Calculated properties

1. L12 TiPd3: r²SCAN a-axis lattice constant 3.898 angstrom, calculated density 10.29 g/cm³, average nearest-neighbour interatomic distance 2.756 angstrom, average distance from Pd to its 12 nearest neighbors 2.756 angstrom; vs expt.: a = 3.82 Å (diffraction)
2. A15 Nb3Si (space group Pm-3n), Re substitutional on Nb, 1 in every 24 substituted: r²SCAN a-axis lattice constant 5.083 angstrom, mean dopant–neighbour distance over the 14 closest atoms 2.929 angstrom, change in cell volume per atom -0.872 %
3. ordered Mg0.625Zn0.375 (space group P6_3/mcm), Sn substitutional on Zn, 1 in every 12 substituted: r²SCAN a-axis lattice constant 8.048 angstrom, lattice parameter c 5.566 angstrom, mean dopant–neighbour distance over the 11 closest atoms 3.026 angstrom, change in cell volume per atom 2.125 %
4. TiTaCN (space group R3m): r²SCAN a-axis lattice constant 3.086 angstrom, lattice parameter c 15.20 angstrom, calculated density 10.13 g/cm³, average nearest-neighbour interatomic distance 2.164 angstrom, shortest interatomic distance 2.132 angstrom